- Ga2SiTe (space group P3m1), -1% biaxial strain in the (0001) plane: PBE+D3(BJ) (remark: without LO-TO splitting) top zone-centre optical mode 397 1/cm
- demicheleite-(I) (bismuth sulfoiodide) (space group Pnma), +3% uniaxial strain along [010]: r2SCAN+D4 cell volume per atom 31.7 A^3/atom; vs observed: unstrained BiSI (Pnma): volume = 29.62 Å³/atom (diffraction)
- trigonal Mg2Cd4Se3Te3 (space group P3m1): PET-OMAD-S (machine-learned potential) (remark: without LO-TO splitting) top zone-centre optical mode 283 1/cm
- monoclinic ordered Hf0.5Ti0.5O2 (space group C2/m), -2.4% biaxial strain in the (001) plane: DFT (PBEsol) a-axis lattice constant 10.49 angstrom, unit-cell parameter b 3.785 angstrom, cell parameter along the c axis 7.807 angstrom, ρ_calc 6.558 g/cm³, average nearest-neighbor distance 1.953 angstrom, shortest Hf–neighbor distance in the first coordination shell 1.980 angstrom; vs observed: unstrained Hf0.5Ti0.5O2 (Pbcn): density = 7.21 g/cm³